DFT results

compound & symmetry & system & theory & remark & computed band-gap energy [eV] & lab value \\
\hline
(010) VTaCdO$_6$ surface & No. 8 & slab thickness = 5.5 Å & DFT-PBE & - & 1.99 & - \\
In$_2$Sb$_2$Se$_3$Te$_3$ & No. 8 & - & PBE+D3(BJ) & - & 0.00 & - \\
Li$_2$CaSiO$_4$ (lithium calcium orthosilicate) & No. 121 & - & HSE06@PBE & - & 7.25 & - \\
SrTlI₃ & Cmcm & - & HSE06@PBE & - & 4.11 & - \\
(10$\bar{1}$0) 2H-gallium(III) phosphide surface & - & slab thickness = 10.1 Å & PBE+D3(BJ)+SOC & - & 1.50 & GaP (P63mc): band gap 2.19 eV (nanostructure, film, 10 K, photoluminescence excitation) \\
(010) Zn$_4$S$_3$Se surface & No. 8 & slab thickness = 7.8 Å & DFT (LDA) & - & 2.42 & - \\
In$_4$AsP$_3$ & No. 215 & - & WC & doubtful: the gap is so narrow that the bands may be crossed or inverted & 0.05 & - \\
(11$\bar{2}$0) SnCdCu$_2$ surface & No. 187 & slab thickness = 8.4 Å & DFT-PBEsol & - & 0.00 & - \\